PET-MAD-S 1.6 (machine-learned potential) run on LuInGa2O6 in R3, -1.6% biaxial strain in the (0001) plane finished: mean atomic volume = 11 Å3/atom
SevenNet-0 (machine-learned potential) run on CuAsF4 in #65, at p = 8 GPa finished: mean atomic volume = 13 Å3/atom
rev-vdW-DF2 run on VWS2Se2 in P3m1, on the lattice of NbWS2Se2 finished: calculated E_gap = 0.0 eV
r²SCAN run on Ag4ScKO4 in #119, at p = 5 GPa finished: ΔV/V0 = -6.351 %
optB88-vdW run on W2S3Se in #164 finished: calculated E_gap = 0.7 eV
PET-OMAD-S (machine-learned potential) run on Al2In3As2Sb3 in #160 finished: mean atomic volume = 30 Å3/atom
HSEsol run on Na2Si2O5 in #123, (100)-plane biaxial strain: -1% finished: calculated direct band gap = 4.351 eV
PBEsol run on SnGeS2 in Cm finished: mean atomic volume = 21 Å3/atom
PET-OMat-S (machine-learned potential) run on cubic perovskite TiBaO3, +1.5% biaxial strain parallel to (110), zero out-of-plane strain finished: E_strain = 6.971 meV per atom, avg. in-plane stress (+ = tension) = 5.461 GPa
PBEsol run on CsCl-type InLa finished: C44 = 41.00 GPa, VRH Poisson's ratio = 0.321
LDA run on MoTiS4 in #187 finished: mean atomic volume = 17 Å3/atom
PBE run on In9ScLu2 in #164, (11-20)-plane biaxial strain: -2.4% finished: strain along the (11-20) plane normal = 2.514 %
LDA run on GaSc5InN7 in #8 (remark: doubtful: it includes the strain energy of another functional's geometry) finished: formation energy per atom = -1.7 eV atom⁻¹
LAK run on WSnNa2O6 in #148 finished: calculated direct band gap = 3.604 eV
HSE06@PBE run on MgTe in Fm-3m, +2% uniaxial strain along [111], other dimensions held finished: calculated E_gap = 1.0 eV; vs measured: unstrained MgTe (phase not stated): band gap 3.6 eV
LDA run on WS2 in #194, (0001)-plane biaxial strain: +3.6% finished: E_strain = 39.46 meV per atom, avg. in-plane stress (+ = tension) = 10.05 GPa
LDA run on WAs in #109 finished: DOS near EF (about ±0.2 eV) = 0.620 states/eV per atom, mean Fermi speed = 4.136 10⁵ m/s
PBEsol run on InSc2YN4 in #119 (remark: doubtful) finished: static dielectric constant ε0 = 75
PBE+U run on Fe2BaC2O7 in #63 finished: largest local spin magnetic moment μ_spin = 3.670 μ_B
r²SCAN+D3(BJ)-ATM run on Si2CO6 in #21 (remark: doubtful) finished: directionally averaged hole effective mass (harmonic mean) = 2.400 m₀
LDA run on Pt2Pd2GeSi in Cm finished: DOS near EF (about ±0.4 eV) = 0.324 states/eV per atom
rVV10 run on Al2Bi2As3I3, isolated sheet finished: nearest-neighbor distance averaged over all atoms = 2.644 angstrom, distance between the outermost atomic planes = 8.472 angstrom, lattice parameter a = 4.067 angstrom, lattice constant b = 7.134 angstrom, mean first-shell distance ⟨R⟩ for the I site = 2.645 angstrom
MACE-MPA-0 (machine-learned potential) run on Ru finished: lowest optical-branch frequency at the BZ center (negative for an imaginary mode) = 180.3 cm⁻¹
PET-OMat-S (machine-learned potential) run on PdCo3 in #166, (0001)-plane biaxial strain: -2% finished: E_strain = 13.49 meV per atom, avg. in-plane stress (+ = tension) = -9.220 GPa
PBE run on Ba2BiSbO6 in Fm-3m, -1.2% biaxial strain in the (001) plane finished: directionally averaged hole effective mass (harmonic mean) = 0.663 m₀, E_strain = 4.270 meV per atom, avg. in-plane stress (+ = tension) = -3.355 GPa
PBEsol run on AuLi3 in #225 finished: lowest optical-branch frequency at the BZ center (negative for an imaginary mode) = 175.2 cm⁻¹
PBEsol run on In2GeSiO7 in #8, (100)-plane biaxial strain: -1.6% finished: longest Ge–X distance (X = first-shell neighbor) = 1.752 angstrom, strain along the (100) plane normal = 1.651 %
PBEsol run on TaAlPb2O6 in #123 finished: formation energy per atom = -2.3 eV atom⁻¹
PBE run on Ni4ScAs2 in #136 finished: mean atomic volume = 13 Å3/atom
WC run on K2AuGaI6 in P4/mmm (remark: doubtful: it includes the strain energy of another functional's geometry) finished: formation energy per atom = -0.9 eV atom⁻¹
PBEsol run on ZnPbS2 in #8, (010)-plane biaxial strain: +1.5% finished: directionally averaged hole effective mass (harmonic mean) = 0.503 m₀, E_strain = 1.238 meV per atom, avg. in-plane stress (+ = tension) = 0.881 GPa
r²SCAN run on FeCoPdNi in Pmmm finished: net magnetic moment μ = 1.5 μ_B/atom; vs measured: Fe0.25Co0.25Ni0.25Pd0.25 (alloy, Fm-3m): saturation moment per atom 1.458 μB (50 K, isothermal magnetization curve)